TM run on Heusler LiAg2In (Fm-3m) finished: volume = 17 Å^3/atom [observed: volume = 17.72 Å³/atom (diffraction)]
SevenNet-l3i5 (machine-learned potential) run on Ba2PdPtTe2 (Pc) finished: ΔHf = -1.2 eV per atom
hybrid DFT (HSE06) run on pyrochlore Lu2V2O7, under 12 GPa pressure finished: volume = 10 Å^3/atom
BLYP run on Sn2CN4 (Aea2), -1.2% strain applied along the [001] axis finished: volume = 20 Å^3/atom
DFT (PBEsol) run on RbLiSe (P-6m2) finished: elastic stiffness c33 = 40.44 GPa, elastic stiffness c44 = 11.80 GPa, Poisson's ratio (Voigt–Reuss–Hill average) = 0.234, aggregate compressional wave velocity VP = 3.561 km/s, S-wave velocity of the polycrystalline material = 2.099 km/s, elastic Debye temperature θD = 229.2 K
MN15-L run on Ti2TaMo3 (Cmm2) finished: density of states N(E) averaged over approximately EF ± 0.2 eV = 1.141 states/eV per atom
DFT (r2SCAN) run on CdHg4Zn3Se8 (R3m) finished: ΔHf = -0.5 eV per atom
PET-OMat-S (machine-learned potential) run on CrPdFeNi3 (R3m) (remark: not the ground state) finished: GH = 72.08 GPa, Young's modulus (Voigt–Reuss–Hill average) = 186.9 GPa, highest Γ-point phonon frequency of the simulation cell = 397.6 1/cm, mixing energy relative to CrPdNi4 and CrPdFe4 in the F-43m structure = -4.697 meV atom⁻¹, Poisson's ratio (Voigt–Reuss–Hill average) = 0.296, aggregate compressional wave velocity VP = 5.340 km/s
SCAN+rVV10 run on Ti5Zr (P-62m) (remark: doubtful: it includes the strain energy of another functional's geometry) finished: ΔHf = 0.0 eV per atom
DFT (PBEsol) run on Ga3AlP2Sb2 (P3m1), cell parameters taken from Ga3AlP2As2 finished: density of states N(E) averaged over approximately EF ± 0.2 eV = 0.066 states/eV per atom
DFT (PBEsol) run on BaPbSe2 (R-3m) finished: volume = 32 Å^3/atom
WC run on LaOs2Si2 (I4/mmm) finished: density of states N(E) averaged over approximately EF ± 0.2 eV = 0.502 states/eV per atom
DFT (PBEsol) run on InGa4P5 (R3m) finished: volume = 21 Å^3/atom
N12 run on niobium monoarsenide (I41md), +3.6% [100]/[001] shear strain (remark: without LO-TO splitting) finished: maximum zone-center phonon frequency (no LO-TO splitting) = 291 1/cm [observed: unstrained NbAs (body-centred tetragonal, non-centrosymmetric (C4v), I41md): highest zone-centre phonon = 275 cm⁻¹ (single crystal, 300 K, Raman spectroscopy)]
optB86b-vdW run on K2Ba2BiSb (P-4m2), -2.25% biaxial strain in the (100) plane finished: theoretical VBM–CBM gap = 0.9 eV
r2SCAN+D3(BJ) run on Na2RaSnSe4 (I-42m) finished: static k value = 10
DFT (PBEsol) run on SrMgTe2 (R-3m) finished: ΔHf = -1.2 eV per atom
DFT-LDA run on TaN2F4 (P-1), on the lattice of VN2F4 finished: density of states N(E) averaged over approximately EF ± 0.2 eV = 0.071 states/eV per atom
PET-MAD-S 1.6+D3(BJ) (machine-learned potential) run on pyrite-type PbO2 (Pa-3), +3% shear strain between [110] and [001] (remark: without LO-TO splitting) finished: maximum zone-center phonon frequency (no LO-TO splitting) = 560 1/cm [observed: unstrained PbO2 (P42/mnm): highest zone-centre phonon = 653 cm⁻¹ (Raman)]
DFT-LDA run on RbMg4SbBi2 (P4/mmm) finished: ΔHf = -0.4 eV per atom
DFT (PBEsol) run on ZrNiAl-type LaPdSn finished: volume = 23 Å^3/atom
vdW-DF-C09 run on Pt3Ni2Au (P4/mmm) finished: total magnetic moment per atom = 0.3 μB/atom
r2SCAN+SOC run on SnCuS2 (Pmna) finished: ΔHf = -0.1 eV per atom
r2SCAN+D4 run on Ga4BAs5 (I-4m2), +1% strain applied along the [100] axis finished: energy difference ΔE with respect to the unstrained lattice = 0.884 meV atom⁻¹, σ_uniaxial (tensile > 0) = 1.367 GPa